Calculated properties

In the lab, GaAl2N3 (alloy, P63mc) shows a band gap of 4.87 eV (film, optical transmittance and reflectance). We ran PBE0@PBE on orthorhombic GaAl2N3 in Cmc21, no. 36 ([010]–[100] shear strain: +4.5%) and found that its computed direct gap Eg,dir is 5.364 eV. When smithsonite (ZnCO3) in R-3c (+1.6% biaxial strain in the (0001) plane) is calculated with DFT (LDA), the harmonic mean of the directional hole effective masses is 1.667 m0. We ran DFT-PBE on monoclinic Na3Ag2Cl5 in C2/m, no. 12 and found that its computed direct gap Eg,dir is 2.680 eV. We ran GFN1-xTB (tight binding) on epsilon-CoSi (-2% isotropic strain within the (001) plane) and found that its total energy per atom referenced to zero strain is 10.55 meV atom⁻¹ and its mean biaxial stress (tension positive) is -7.659 GPa. We ran spline MEAM (force field) on lonsdaleite Si and found that its lowest zone-centre optic mode frequency (negative when imaginary) is 156.7 1/cm. When monoclinic Ge7Si in Cm, no. 8 is calculated with DFT-r2SCAN (remark: doubtful: it includes the strain energy of another functional's geometry), the formation energy from the elements is 0.0 eV/atom. When orthorhombic InAl3Sb4 in Amm2, no. 38 ([001] axis strained by +2%, remaining dimensions unchanged) is calculated with PET-OMAD-S (machine-learned potential), the total energy per atom referenced to zero strain is 2.689 meV atom⁻¹ and the uniaxial stress (tension positive) is 1.382 GPa. When orthorhombic Y2AlSi2 in Immm, no. 71 (biaxially strained by +1.5% in the (001) plane, cell otherwise fixed) is calculated with DFT-r2SCAN, the D(E) averaged from about 0.2 eV below to about 0.2 eV above EF is 0.454 states/eV per atom, the total energy per atom referenced to zero strain is 5.824 meV atom⁻¹ and the mean biaxial stress (tension positive) is 2.978 GPa. When trigonal NbW2MoS8 in P3m1, no. 156 (-1% isotropic strain within the (0001) plane) is calculated with PBE+D3(BJ), the computed E_gap is 0.0 eV. In experiments on GeSb2Te4 (phase not stated), the formation enthalpy is -92 kJ/mol. We ran r2SCAN+rVV10 on tetragonal GeSb2Te4 in I-4m2, no. 119 (remark: doubtful: it includes the strain energy of another functional's geometry) and found that its formation energy from the elements is 0.0 eV/atom. When rhombohedral In2GaAlO6 in R3, no. 146 is calculated with GW (G₀W₀@PBE), the computed E_gap is 3.7 eV. When rhombohedral Bi2RuFeO6 in R3, no. 146 (+1% isotropic strain within the (0001) plane) is calculated with DFT-PBEsol, the lattice strain perpendicular to the (0001) planes is -1.735 %. We ran GFN1-xTB (tight binding) on orthorhombic In4P3As in Pmm2, no. 25 and found that its mean atomic volume is 27 A^3/atom. We ran DFT-PBEsol on tetragonal MnFePd3Ni3 in P-4m2, no. 115 (-1% isotropic strain within the (001) plane) and found that its mean atomic volume is 12 A^3/atom. When tetragonal ZnSnO2 in P4/nmm, no. 129 is calculated with rev-vdW-DF2 (remark: doubtful), the ρ_calc is 5.936 g/cc and the lattice constant c is 8.009 Å. We ran DFT-PBEsol on monoclinic Ti5Mo2C3N4 in Cm, no. 8 (biaxially strained by +3% in the (001) plane, cell otherwise fixed) (remark: doubtful) and found that its total energy per atom referenced to zero strain is 34.32 meV atom⁻¹.